DFT results

crystal, symmetry, method, result, measured
ordered K₀.₅Na₀.₅SbS₂, "P1, No. 1", r²SCAN, density 3.19 g/cm3; decomposition energy (negative if stable) 23 meV atom⁻¹; energy of cohesion 3.17 eV atom⁻¹, -
Ba₃PtN, "Cmcm, No. 63", GGA-PBEsol, maximum local moment m_max 0.02 μB; magnetization 0.03 T; magnitude of the spin polarisation P at the Fermi energy 12 %, -
BaMo₃Te₃, "P6₃/m, No. 176", r²SCAN+rVV10, formation enthalpy -0.7 eV atom⁻¹, -
1T'''-MoS₂, -, r²SCAN+rVV10, magnetic moment per atom 0.0 μ_B/atom, -
double perovskite Ba₂InTaO₆, -, r²SCAN+rVV10, formation enthalpy -3.1 eV atom⁻¹, -
ordered InI₀.₇₅Cl₀.₂₅, "Pm, No. 6", r²SCAN+rVV10, formation enthalpy -0.6 eV atom⁻¹, -
RbCaCl3, Pm-3m, r²SCAN+rVV10, magnetic moment per atom 0.0 μ_B/atom, -
Sr2PbO4-type Cd₂SnO₄, -, r²SCAN, CBM effective mass 0.19 m_0, "Cd2SnO4 (Fd-3m): electron mass 0.22 m_e (film, method of four coefficients)"